Within MACE-MPA-0 (machine-learned potential), Zn2BiSbN4 [I-4m2] (remark: doubtful: it relaxed to a cell whose proportions differ from the given one's by over 8%) is found to have a volume of 13 Å³/atom.
A lanthanum dopant on a magnesium site (La_Mg) in ordered Mg0.5Zn0.5O [P4/mmm] (1 in every 8 substituted) was studied in r2SCAN, where its lattice constant a equals 3.082 Å, its lattice constant c equals 4.342 Å, its mean distance from the doped site to its 6 nearest neighbours equals 2.345 Å and its change in volume per atom equals 8.281 %.
Measurements on GaAs (F-43m) find a shear modulus of 46.6 GPa, a Young's modulus of 120 GPa (zincblende), a C11 of 118.8 GPa (single crystal, 298 K, adiabatic), a C12 of 53.8 GPa (zincblende, 300 K, recommended value), a C44 of 59.4 GPa (zinc blende) and a Poisson's ratio of 0.24. Within r2SCAN, ZB GaAs is found to have a shear modulus (Hill average) of 47.10 GPa, a Young's modulus (Hill average) of 116.6 GPa, an elastic constant C11 of 118.6 GPa, an elastic constant C12 of 52.09 GPa, an elastic constant C44 of 59.47 GPa and a Poisson's ratio (Hill average) of 0.238.
Within PBE, a neutral indium vacancy defect (Vac_In) (site 2 of 2) in AlYIn2N4 [P3m1] (+1.5% biaxial strain in the (0001) plane of the ordered structure, 32-atom supercell) is found to have a mean outward shift of the defect site's first shell of neighbours of 0.255 Å and a largest shift of a host atom of 0.371 Å.